How well do first-principles methods describe EuZnGeS4 (Fddd)?

Volume: calculated: GGA-PBE 23.03 Å³/atom; revPBE 24.19 Å³/atom; r2SCANh 23.11 Å³/atom; HSEsol 22.46 Å³/atom; r2SCAN+D3 22.27 Å³/atom; B3LYP 24.97 Å³/atom; GGA-PBEsol 21.55 Å³/atom; PBE+D3 21.85 Å³/atom; PBE0 23.51 Å³/atom; HSE 23.56 Å³/atom; RPBE 24.6 Å³/atom; LDA 20.71 Å³/atom; r²SCAN 22.83 Å³/atom; vdW-DF-cx 21.76 Å³/atom | expt.: 23.04 Å³/atom (296 K, diffraction)